Simulation summary

Crystal & Symmetry & System & experiment & Functional & Remark & Bulk elastic modulus [GPa] \\
\hline
Ti2Nb4C3 & P-3m1 & - & - & PET-OMat-S (machine-learned potential) & - & 179 \\
ScN & P63/mmc & - & ScN (Fm-3m): bulk modulus 221 GPa (powder, synchrotron XRD in a diamond anvil cell to 53.9 GPa) & WC & - & 200 \\
WS3 & P4/nmm & - & - & PET-OMAD-S (machine-learned potential) & doubtful: it relaxed to a cell whose proportions differ from the given one's by over 8% & 24 \\
ordered GaP0.5Sb0.5 & P3m1 & at the lattice parameters of In2PSb & - & PBE & - & 16 \\
ordered In0.25Ga0.75Se & P3m1 & - & - & PET-OMAD-S+D3(BJ) (machine-learned potential) & - & 37 \\
ScAlO3 & R3c & - & ScAlO3 (Pnma): bulk modulus 218 GPa (isothermal equation of state from diffraction to 5.2 GPa) & MACE-MPA-0 (machine-learned potential) & - & 180 \\
ordered Cd0.8Hg0.2Se0.4Te0.6 & Imm2 & - & - & Stillinger-Weber (force field) & - & 46 \\
V2SnPbH2 & Pmm2 & - & - & PET-OMat-S (machine-learned potential) & - & 79 \\
B4 MgSe & - & - & MgSe (Fm-3m): bulk modulus 62.8 GPa (powder, energy-dispersive X-ray diffraction under pressure) & r2SCAN & - & 50 \\
ordered Hg0.5Cd0.5S0.5Se0.5 & Pmm2 & - & - & PBEsol & - & 56 \\
MgZnAl4S8 & F-43m & - & - & PBEsol & - & 89 \\
Sr4AlVO8 & C2/m & - & - & PBE & - & 121 \\
Nb & Im-3m & - & bulk modulus 170.3 GPa (bcc, polycrystal, 298 K) & LAK & - & 160 \\
ordered Zn0.5Hg0.5Se0.25S0.25Te0.5 & Pmm2 & - & - & Stillinger-Weber (force field) & - & 63 \\
ordered W0.25Mo0.75S2 & Imm2 & - & - & PET-OMat-S+D3(BJ) (machine-learned potential) & - & 60 \\
Co2FeZn & P4/mmm & - & - & MACE-MPA-0 (machine-learned potential) & - & 169 \\
Sn2SSe & P4/mmm & on the lattice of Cd2SSe & - & PW91 & - & 108 \\
PdCd2Al & Pm & - & - & MACE-MPA-0 (machine-learned potential) & - & 56 \\
MoAg & R-3m & - & - & PBEsol & - & 195 \\
PbGeC2 & P-4m2 & - & - & LDA & - & 132 \\
Ag3Cu3Ga2 & P-6m2 & - & - & MACE-MPA-0 (machine-learned potential) & - & 98 \\
AuSbO2 & R-3m & - & - & PET-OMat-S (machine-learned potential) & - & 93 \\
MgSnTe2 & P4/mmm & - & - & PBE & - & 43 \\
half-Heusler ScAuSn & F-43m & - & - & MACE-MPA-0 (machine-learned potential) & - & 82 \\
Sn2CSi5 & Cm & - & - & PBE & - & 79 \\
rock-salt NbC & - & - & bulk modulus 281 GPa (powder, synchrotron X-ray diffraction in a diamond anvil cell to 38 GPa) & LDA & - & 335 \\
Cd4ZnSe5 & Imm2 & - & - & PBE & - & 47 \\
ordered Sn0.2Ge0.8 & I-4m2 & - & - & SevenNet-l3i5 (machine-learned potential) & - & 56 \\
CaGa2H2 & P-3m1 & - & - & PET-OMat-S (machine-learned potential) & - & 47 \\
ordered NiGe0.5Si0.5 & P21/m & - & - & MACE-MPA-0 (machine-learned potential) & - & 150 \\
ordered Si0.5Sn0.5 & Pmma & - & - & GFN1-xTB (tight binding) & - & 70 \\
HfSnS4 & Imma & - & - & MACE-MPA-0 (machine-learned potential) & - & 42 \\